Calculations on CrPt7 (space group I4/mmm) with DFT (PBEsol) yield a calculated band gap of 0.00 eV.
With r2SCAN meta-GGA, we obtain for Bi5InEu2 (space group No. 139) (remark: not the ground state) a calculated band gap of 0.00 eV.
Calculations on Sn3Sb2Se6 (space group No. 162) ([11-20], [0001] shear strain component = +2.25%) with DFT-LDA yield a calculated band gap of 0.00 eV.
With PBEsol+DMFT, we obtain for Fe4CoGa5 (space group P4/mmm) (+2% biaxial strain in the (001) plane) a calculated band gap of 0.00 eV.
With HSE06 hybrid DFT, we obtain for CSi5 (space group No. 155) ((0001) plane strained biaxially by +1%) a calculated band gap of 0.76 eV.
With DFT-LDA, we obtain for Ba2Ni2Al (space group Immm) a calculated band gap of 0.00 eV.
With DFT (PBEsol), we obtain for TaYN2O (space group No. 99) (at 5 gigapascals) a calculated band gap of 0.79 eV. When TaYN2O (alloy, Pnma) at ambient pressure is measured, the band gap is 2.1 eV (diffuse reflectance).
Calculations on ScAgHfS4 (space group Imma) (-2% uniaxial strain along [010]) with HSE06 hybrid DFT yield a calculated band gap of 1.65 eV.
Calculations on ordered Cd0.25Zn0.5Hg0.25Se0.75Te0.25 (space group No. 8) (Cm configuration, 67% heteroatomic pairs) with GW (G₀W₀@r2SCAN) yield a calculated band gap of 1.10 eV.
Calculations on SbSe2 (space group C2/m) (+2% biaxial strain in the (001) plane) with HSE06+D3 yield a calculated band gap of 1.35 eV.
Calculations on Ba2TiSnS6 (space group P4mm) (-0.8% biaxial strain in the (001) plane) with r2SCAN+rVV10 yield a calculated band gap of 0.00 eV.
Calculations on ordered Sr3Sn0.5Si0.5O (space group No. 123) (fixed Ca6SnSiO2 cell) with HSE06 hybrid DFT yield a calculated band gap of 0.00 eV.
With HSE06 hybrid DFT, we obtain for Rb2GeClBr5 (space group No. 107) a calculated band gap of 2.13 eV.
With r2SCAN meta-GGA, we obtain for ordered Hf0.5Zr0.5O2 (space group No. 115) ((001) plane strained biaxially by +2.4%) a calculated band gap of 4.34 eV.
Calculations on CeS2 (space group P4/nmm) with HSE06 hybrid DFT yield a calculated band gap of 0.00 eV.
With r2SCAN meta-GGA, we obtain for Cu3Te2 (space group No. 63) (fixed Pd3Te2 cell) a calculated band gap of 0.00 eV.